Calculated properties

r2SCAN shifted to the HSE06 gap predicts that Ca2 H7 Rb3 (I4/mmm, tetragonal) has a static index of refraction (electronic only) of 1.66, an electronic dielectric constant of 2.74, a n(589 nm) of 1.70, an optical birefringence (λ → ∞) of 0.002, a Δn at 589 nm of 0.004 and an Abbe coefficient of 21.
r2SCAN+rVV10 shifted to the HSE06 gap gives Br2 Na5 S4 Sb1 (Amm2, orthorhombic) a static index of refraction (electronic only) of 1.88, an electronic dielectric constant of 3.53, a n(589 nm) of 1.94, an optical birefringence (λ → ∞) of 0.041, a Δn at 589 nm of 0.052 and an Abbe coefficient of 18.
r2SCAN+rVV10 shifted to the HSE06 gap gives Cs2 O3 Rb1 Tl1 (C2/m, monoclinic) a static index of refraction (electronic only) of 1.90, an electronic dielectric constant of 3.61, a n(589 nm) of 1.98, an optical birefringence (λ → ∞) of 0.105, a Δn at 589 nm of 0.139 and an Abbe coefficient of 12.
r2SCAN shifted to the HSE06 gap predicts that alpha-Mg3N2 has a static index of refraction (electronic only) of 2.13, an electronic dielectric constant of 4.55, a n(589 nm) of 2.25, an Abbe coefficient of 10, a direct optical absorption onset E_onset at 1 μm⁻¹ of 2.76 eV and a calculated offset of the absorption onset above the band gap of 0.01 eV. Experimentally, Mg3N2 (Ia-3) has a refractive index of 2.3 (film, at 886 nm, spectroscopic ellipsometry).
r2SCAN+U+rVV10 shifted to the HSE06 gap predicts that Br6 Hf1 V1 (P-31m, trigonal) has a static index of refraction (electronic only) of 2.03, an electronic dielectric constant of 4.12, a n(589 nm) of 2.13, an optical birefringence (λ → ∞) of 0.201, a Δn at 589 nm of 0.305 and an Abbe coefficient of 11.
r2SCAN+rVV10 shifted to the HSE06 gap predicts that Cl4 Rb1 Sn1 Tl1 (I4mm, tetragonal) has a static index of refraction (electronic only) of 2.06, an electronic dielectric constant of 4.24, a n(589 nm) of 2.38, an optical birefringence (λ → ∞) of 0.128, a Δn at 589 nm of 0.466 and a direct optical absorption onset E_onset at 1 μm⁻¹ of 2.00 eV.
r2SCAN+rVV10 shifted to the HSE06 gap predicts that Sr3AsBrCl2 (P4/mmm) has a static index of refraction (electronic only) of 2.03, an electronic dielectric constant of 4.12, a n(589 nm) of 2.23, an optical birefringence (λ → ∞) of 0.029, a Δn at 589 nm of 0.063 and a direct optical absorption onset E_onset at 1 μm⁻¹ of 2.34 eV.
r2SCAN+rVV10 shifted to the HSE06 gap predicts that Cs4HoY3Se8 (R-3m) has a static index of refraction (electronic only) of 2.28, an electronic dielectric constant of 5.18, a n(589 nm) of 2.42, an optical birefringence (λ → ∞) of 0.062, a Δn at 589 nm of 0.088 and a direct optical absorption onset E_onset at 1 μm⁻¹ of 3.33 eV.